Calculated properties

When AlCu2Ta (P63/mmc) is calculated with EAM (force field), the GH is 19.38 GPa, the isotropic Young's modulus in the Voigt–Reuss–Hill (VRH) scheme is 54.37 GPa, the elastic stiffness coefficient c11 is 110.7 GPa, the elastic stiffness coefficient c12 is 91.61 GPa, the elastic stiffness coefficient c13 is 66.37 GPa and the elastic stiffness coefficient c33 is 178.0 GPa.
We ran PET-OMAD-S+D3(BJ) (machine-learned potential) on BeMg2Te3 (Cmc21) and found that its GH is 16.57 GPa, its isotropic Young's modulus in the Voigt–Reuss–Hill (VRH) scheme is 44.31 GPa, its isotropic Poisson ratio (VRH) is 0.337, its aggregate compressional wave velocity VP is 3.938 km/s, its vt (polycrystal) is 1.952 km/s and its ΘD (elastic) is 214.7 K.
When GaIr2Mn (P4/mmm) is calculated with MACE-MPA-0 (machine-learned potential), the GH is 70.49 GPa, the isotropic Young's modulus in the Voigt–Reuss–Hill (VRH) scheme is 192.7 GPa, the elastic stiffness coefficient c11 is 377.6 GPa, the elastic stiffness coefficient c12 is 121.9 GPa, the elastic stiffness coefficient c13 is 226.3 GPa and the elastic stiffness coefficient c33 is 263.6 GPa.
When Co7Zr (Fm-3m) is calculated with PET-OMat-S (machine-learned potential), the GH is 62.52 GPa, the isotropic Young's modulus in the Voigt–Reuss–Hill (VRH) scheme is 166.1 GPa, the elastic stiffness coefficient c11 is 201.5 GPa, the elastic stiffness coefficient c12 is 140.5 GPa, the elastic stiffness coefficient c44 is 100.7 GPa and the isotropic Poisson ratio (VRH) is 0.328.
When Co8NiPt (P3m1) is calculated with EAM (force field), the GH is 60.27 GPa, the isotropic Young's modulus in the Voigt–Reuss–Hill (VRH) scheme is 163.1 GPa, the elastic stiffness coefficient c11 is 254.6 GPa, the elastic stiffness coefficient c12 is 159.6 GPa, the elastic stiffness coefficient c13 is 127.2 GPa and the elastic stiffness coefficient c33 is 325.3 GPa.
We ran PET-OMat-S+D3(BJ) (machine-learned potential) on Mg2In2Se3Te2 (P-3m1) and found that its GH is 18.25 GPa, its isotropic Young's modulus in the Voigt–Reuss–Hill (VRH) scheme is 46.86 GPa, its elastic stiffness coefficient c11 is 65.53 GPa, its elastic stiffness coefficient c12 is 31.43 GPa, its elastic stiffness coefficient c13 is 18.35 GPa and its elastic stiffness coefficient c33 is 60.20 GPa.
Experimentally, Ar (Fm-3m) has a shear modulus of 1 GPa (solid, 76.8 K, Hill average of single-crystal elastic constants), a Young's modulus of 3.5 GPa (solid, 0 K), a C11 of 4.39 GPa (single crystal, 0 K, ultrasonic pulse-echo at 3-77 K), a C12 of 1.49 GPa (fcc, single crystal, 82 K, Brillouin scattering) and a C44 of 1.12 GPa (solid, single crystal, 82.3 K, Brillouin scattering). When fcc Ar (Fm-3m) is calculated with rev-vdW-DF2, the GH is 1.95 GPa, the isotropic Young's modulus in the Voigt–Reuss–Hill (VRH) scheme is 4.99 GPa, the elastic stiffness coefficient c11 is 5.07 GPa, the elastic stiffness coefficient c12 is 3.06 GPa and the elastic stiffness coefficient c44 is 3.04 GPa.
We ran DFT-PBEsol on Pb3SSe3Zn (Cm) and found that its GH is 14.24 GPa, its isotropic Young's modulus in the Voigt–Reuss–Hill (VRH) scheme is 37.07 GPa, its isotropic Poisson ratio (VRH) is 0.302, its aggregate compressional wave velocity VP is 2.611 km/s and its vt (polycrystal) is 1.391 km/s.
When Mg5Zr4 (I4/mmm) is calculated with MACE-MPA-0 (machine-learned potential), the GH is 27.72 GPa, the isotropic Young's modulus in the Voigt–Reuss–Hill (VRH) scheme is 70.37 GPa, the elastic stiffness coefficient c11 is 84.77 GPa, the elastic stiffness coefficient c12 is 18.16 GPa, the elastic stiffness coefficient c13 is 46.07 GPa and the elastic stiffness coefficient c33 is 70.81 GPa.
We ran PET-OMat-S (machine-learned potential) on CrIr2Mo (P2/m) and found that its GH is 142.7 GPa, its isotropic Young's modulus in the Voigt–Reuss–Hill (VRH) scheme is 366.8 GPa, its isotropic Poisson ratio (VRH) is 0.285, its aggregate compressional wave velocity VP is 5.498 km/s, its vt (polycrystal) is 3.016 km/s and its ΘD (elastic) is 414.5 K.
When AlNbO4 (Cmcm) (fixed AlVO4 cell) is calculated with DFT-PBEsol, the GH is 44.21 GPa, the isotropic Young's modulus in the Voigt–Reuss–Hill (VRH) scheme is 117.8 GPa, the isotropic Poisson ratio (VRH) is 0.333, the aggregate compressional wave velocity VP is 6.131 km/s, the vt (polycrystal) is 3.070 km/s and the ΘD (elastic) is 463.1 K.
We ran MACE-MPA-0 (machine-learned potential) on HfCrCN (P3m1) (remark: not the ground state) and found that its GH is 82.87 GPa, its isotropic Young's modulus in the Voigt–Reuss–Hill (VRH) scheme is 219.8 GPa, its elastic stiffness coefficient c11 is 361.3 GPa, its elastic stiffness coefficient c12 is 122.1 GPa, its elastic stiffness coefficient c13 is 115.0 GPa and its elastic stiffness coefficient c33 is 485.0 GPa.
We ran EAM (force field) on AlCuTa (Imma) (remark: doubtful: it relaxed to a cell whose proportions differ from the given one's by over 8%) and found that its GH is 38.38 GPa, its isotropic Young's modulus in the Voigt–Reuss–Hill (VRH) scheme is 104.2 GPa, its isotropic Poisson ratio (VRH) is 0.358, its aggregate compressional wave velocity VP is 4.188 km/s, its vt (polycrystal) is 1.972 km/s and its ΘD (elastic) is 266.6 K.
When Fr2H4Ni (I4/mmm) (fixed Fr2PtH4 cell) is calculated with PET-MAD-S 1.6 (machine-learned potential), the GH is 4.85 GPa, the isotropic Young's modulus in the Voigt–Reuss–Hill (VRH) scheme is 12.33 GPa, the elastic stiffness coefficient c11 is 13.08 GPa, the elastic stiffness coefficient c12 is 8.19 GPa, the elastic stiffness coefficient c13 is 3.14 GPa and the elastic stiffness coefficient c33 is 27.45 GPa.
We ran PET-MAD-S 1.6 (machine-learned potential) on Ca3Ga3PdSn2 (P-62m) and found that its GH is 30.98 GPa, its isotropic Young's modulus in the Voigt–Reuss–Hill (VRH) scheme is 78.39 GPa, its elastic stiffness coefficient c11 is 85.42 GPa, its elastic stiffness coefficient c12 is 37.97 GPa, its elastic stiffness coefficient c13 is 39.22 GPa and its elastic stiffness coefficient c33 is 98.57 GPa.
When Co2Si2V (I4/mmm) (fixed Co2ZrSi2 cell) is calculated with PET-OMat-S (machine-learned potential), the GH is 49.61 GPa, the isotropic Young's modulus in the Voigt–Reuss–Hill (VRH) scheme is 130.4 GPa, the elastic stiffness coefficient c11 is 185.8 GPa, the elastic stiffness coefficient c12 is 48.03 GPa, the elastic stiffness coefficient c13 is 91.04 GPa and the elastic stiffness coefficient c33 is 259.2 GPa.
When MgPbSe4Sn2 (Cmmm) is calculated with DFT (r2SCAN), the GH is 29.44 GPa, the isotropic Young's modulus in the Voigt–Reuss–Hill (VRH) scheme is 75.07 GPa, the isotropic Poisson ratio (VRH) is 0.275, the aggregate compressional wave velocity VP is 3.900 km/s, the vt (polycrystal) is 2.172 km/s and the ΘD (elastic) is 242.7 K.
We ran PET-OMat-S (machine-learned potential) on HgMg3Se2Te2 (Amm2) and found that its GH is 13.31 GPa, its isotropic Young's modulus in the Voigt–Reuss–Hill (VRH) scheme is 35.80 GPa, its isotropic Poisson ratio (VRH) is 0.345, its aggregate compressional wave velocity VP is 3.515 km/s, its vt (polycrystal) is 1.710 km/s and its ΘD (elastic) is 181.4 K.
We ran SevenNet-l3i5 (machine-learned potential) on GeInO3 (P-31m) and found that its GH is 37.18 GPa, its isotropic Young's modulus in the Voigt–Reuss–Hill (VRH) scheme is 98.09 GPa, its elastic stiffness coefficient c11 is 177.8 GPa, its elastic stiffness coefficient c12 is 79.13 GPa, its elastic stiffness coefficient c13 is 49.37 GPa and its elastic stiffness coefficient c33 is 124.5 GPa.
When CGeLuRu2 (Cmcm) is calculated with PET-OMat-S (machine-learned potential), the GH is 50.41 GPa, the isotropic Young's modulus in the Voigt–Reuss–Hill (VRH) scheme is 137.6 GPa, the isotropic Poisson ratio (VRH) is 0.364, the aggregate compressional wave velocity VP is 4.869 km/s, the vt (polycrystal) is 2.250 km/s and the ΘD (elastic) is 303.3 K.
When Co15FeNi4 (P4/mmm) is calculated with PET-OMat-S (machine-learned potential), the GH is 90.70 GPa, the isotropic Young's modulus in the Voigt–Reuss–Hill (VRH) scheme is 232.9 GPa, the elastic stiffness coefficient c11 is 247.1 GPa, the elastic stiffness coefficient c12 is 149.1 GPa, the elastic stiffness coefficient c13 is 144.1 GPa and the elastic stiffness coefficient c33 is 247.0 GPa.
When As3Ga2In4Sb3 (P-4m2) is calculated with DFT-PBEsol, the GH is 24.44 GPa, the isotropic Young's modulus in the Voigt–Reuss–Hill (VRH) scheme is 63.24 GPa, the elastic stiffness coefficient c11 is 85.77 GPa, the elastic stiffness coefficient c12 is 27.38 GPa, the elastic stiffness coefficient c13 is 39.72 GPa and the elastic stiffness coefficient c33 is 75.04 GPa.
When Fe4Ir3Ni (I4/mmm) is calculated with SevenNet-l3i5 (machine-learned potential) (remark: not the ground state; doubtful: it relaxed to a cell whose proportions differ from the given one's by over 8%), the GH is 48.12 GPa, the isotropic Young's modulus in the Voigt–Reuss–Hill (VRH) scheme is 130.8 GPa, the elastic stiffness coefficient c11 is 228.8 GPa, the elastic stiffness coefficient c12 is 95.04 GPa, the elastic stiffness coefficient c13 is 147.9 GPa and the elastic stiffness coefficient c33 is 157.0 GPa.
We ran PET-MAD-S 1.6 (machine-learned potential) on AgBi2Pd9 (P4/mmm) and found that its GH is 43.27 GPa, its isotropic Young's modulus in the Voigt–Reuss–Hill (VRH) scheme is 117.4 GPa, its elastic stiffness coefficient c11 is 182.7 GPa, its elastic stiffness coefficient c12 is 107.8 GPa, its elastic stiffness coefficient c13 is 117.2 GPa and its elastic stiffness coefficient c33 is 177.8 GPa.
When ordered W1.5Mo1.5Pt (P-4m2) is calculated with PET-OMat-S (machine-learned potential), the GH is 94.44 GPa, the isotropic Young's modulus in the Voigt–Reuss–Hill (VRH) scheme is 252.8 GPa, the elastic stiffness coefficient c11 is 318.0 GPa, the elastic stiffness coefficient c12 is 231.9 GPa, the elastic stiffness coefficient c13 is 232.0 GPa and the elastic stiffness coefficient c33 is 319.5 GPa.
When AgAl2Cu2Ni3 (Pmmm) (fixed Pt3AgCu2Al2 cell) is calculated with MACE-MPA-0 (machine-learned potential), the GH is 29.79 GPa, the isotropic Young's modulus in the Voigt–Reuss–Hill (VRH) scheme is 77.88 GPa, the isotropic Poisson ratio (VRH) is 0.307, the aggregate compressional wave velocity VP is 3.991 km/s, the vt (polycrystal) is 2.106 km/s and the ΘD (elastic) is 288.3 K.
When Cd3HgSe2Te2 (R3m) is calculated with Stillinger-Weber (force field), the GH is 22.24 GPa, the isotropic Young's modulus in the Voigt–Reuss–Hill (VRH) scheme is 57.66 GPa, the elastic stiffness coefficient c11 is 78.48 GPa, the elastic stiffness coefficient c12 is 31.95 GPa, the elastic stiffness coefficient c13 is 30.11 GPa and the elastic stiffness coefficient c33 is 83.39 GPa.
We ran PET-OMat-S (machine-learned potential) on BeHgZn3Se5 (C222) (C2 order with 40% unlike pairs) and found that its GH is 26.03 GPa, its isotropic Young's modulus in the Voigt–Reuss–Hill (VRH) scheme is 67.50 GPa, its Γ-point frequency of the computational cell's topmost phonon branch is 470.3 cm-1, its isotropic Poisson ratio (VRH) is 0.296, its aggregate compressional wave velocity VP is 3.991 km/s and its vt (polycrystal) is 2.147 km/s.
We ran MACE-MPA-0 (machine-learned potential) on Al2Cd2O5 (R3m) and found that its GH is 31.44 GPa, its isotropic Young's modulus in the Voigt–Reuss–Hill (VRH) scheme is 87.59 GPa, its elastic stiffness coefficient c11 is 164.9 GPa, its elastic stiffness coefficient c12 is 121.3 GPa, its elastic stiffness coefficient c13 is 92.83 GPa and its elastic stiffness coefficient c33 is 307.5 GPa.
We ran PET-OMat-S (machine-learned potential) on Hf2TiSi2 (C2/m) and found that its GH is 70.89 GPa, its isotropic Young's modulus in the Voigt–Reuss–Hill (VRH) scheme is 182.2 GPa, its isotropic Poisson ratio (VRH) is 0.285, its aggregate compressional wave velocity VP is 5.196 km/s, its vt (polycrystal) is 2.848 km/s and its ΘD (elastic) is 364.0 K.
We ran DFT-PBEsol on Cl2HgO2PbSr (Cm) and found that its GH is 15.38 GPa, its isotropic Young's modulus in the Voigt–Reuss–Hill (VRH) scheme is 41.27 GPa, its isotropic Poisson ratio (VRH) is 0.342, its aggregate compressional wave velocity VP is 3.109 km/s and its vt (polycrystal) is 1.523 km/s.
We ran DFT (r2SCAN) on Lu2MoO6 (I-42m) and found that its GH is 38.90 GPa, its isotropic Young's modulus in the Voigt–Reuss–Hill (VRH) scheme is 106.9 GPa, its elastic stiffness coefficient c11 is 176.7 GPa, its elastic stiffness coefficient c12 is 126.7 GPa and its elastic stiffness coefficient c13 is 111.7 GPa.